{"formula": "EuMg2Sb2", "sg": "P-3m1", "xc": "r²SCAN", "net magnetic moment μ [μB/atom]": 1.40, "experimental value": "saturation moment per atom 1.4 μB (trigonal CaAl2Si2-type, single crystal, in a saturating field, 1.8 K, isothermal magnetization up to 5.5 T)"}